Computed values

Within GGA-PBEsol, RuLaBa2O6 (space group P-1) (-0.5% (100) biaxial strain) (remark: not the ground state) is found to have a maximum local spin moment of 1.664 Bohr magnetons, an energy relative to the unstrained structure of 0.392 meV atom⁻¹ and a mean in-plane stress (negative in compression) of -0.810 GPa. In experiments on unstrained RuLaBa2O6 (P-1), the ordered moment is 1.96 μB (powder, for Ru, neutron diffraction).
Within DD-RSH-CAM, BaReF6 (space group R-3) is found to have a maximum local spin moment of 1.925 Bohr magnetons.
RuNO2F6 (space group Cmmm) (under 1.5 GPa pressure) was studied in r2SCAN+D3(BJ), where its maximum local spin moment equals 1.818 Bohr magnetons.
NiInF6 (space group R-3) (+3% uniaxial strain parallel to [0001]) was studied in r2SCAN+rVV10, where its maximum local spin moment equals 2.248 Bohr magnetons.